pyrochlore Y$_2$Mo$_2$O$_7$, under biaxial strain of -1% in the (001) plane; MACE-MPA-0 (machine-learned potential); cell volume per atom: 12.6 A^3/atom; vs experiment: unstrained Y2Mo2O7 (Fd-3m): volume 12.17 Å³/atom (diffraction)